DFT results

MgZnO2 (space group Cm) | DFT (PBEsol) | volume 11.9 Å³ per atom
HfTiSiGe (space group Pm) | MACE-MPA-0 (machine-learned potential) | volume 16.6 Å³ per atom
GeSi7 (space group P-4m2) | GFN1-xTB (tight binding) | volume 22.2 Å³ per atom
Ga5PAs4 (space group R3m) | PET-OMat-S (machine-learned potential) | volume 23.2 Å³ per atom
CuAu-ordered Ga2AsP (space group P-4m2), -3% biaxial strain in the (001) plane | r²SCAN+D3(BJ) | volume 20.7 Å³ per atom
InAlN2 (space group P3m1) | PBEsol+D3(BJ) | volume 12.8 Å³ per atom
PdNi5Al6 (space group C2/m), +0.75% biaxial strain in the (010) plane | DFT (PBEsol) | volume 12.2 Å³ per atom
LuScTaNbO8 (space group P2) | SevenNet-l3i5+D3(BJ) (machine-learned potential) | volume 12.1 Å³ per atom
LaAgV2O6 (space group P4/mmm), at 8 GPa | PET-OMat-S (machine-learned potential) | volume 11.3 Å³ per atom
YSc2In2N5 (space group Cmmm) | SevenNet-l3i5 (machine-learned potential) | volume 12.9 Å³ per atom
Ni4SiGe3 (space group Cm), -2.4% uniaxial strain along [100] | DFT (PBEsol) | volume 12.7 Å³ per atom
Zr2Nb3N5 (space group R-3m) | PET-OMAD-S (machine-learned potential) | volume 11.0 Å³ per atom
2H-WSe2 | DFT-LDA | volume 19.5 Å³ per atom; vs experiment: volume = 20.15 Å³/atom (diffraction)
Cu5NiSn2 (space group Amm2) | PET-OMat-S (machine-learned potential) | volume 14.1 Å³ per atom
Ba2InSbO6 (space group P4/mmm) | MACE-MPA-0+D3(BJ) (machine-learned potential) | volume 14.7 Å³ per atom
Sr2AlTaO6 (space group P4/mmm), at 4 GPa | DFT (PBEsol) | volume 11.8 Å³ per atom
Ca2SnSb (space group Amm2), +0.8% biaxial strain in the (010) plane | DFT (PBEsol) | volume 29.2 Å³ per atom
CsCl-type RuSi (space group Pm-3m) | CHGNet 0.3.0 (machine-learned potential) | volume 12.7 Å³ per atom
KLaSi4 (space group Pmmm), (100) plane strained biaxially by +3% | DFT (PBE) | volume 24.0 Å³ per atom
AuScI4 (space group C2/m), at a pressure of 3 GPa | PBE+D3(BJ) | volume 30.7 Å³ per atom
LaScSi2O7 (space group C2), (010) plane strained biaxially by +2.4% | SCAN | volume 13.0 Å³ per atom
BaPbZr2O6 (space group Pmm2) | DFT (PBEsol) | volume 14.5 Å³ per atom
EuZn2Ge2 (space group P4/nmm) | DFT (PBEsol) | volume 18.9 Å³ per atom
Mg2ScAsO2 (space group I4/mmm), at a pressure of 4 GPa | PW91 | volume 13.7 Å³ per atom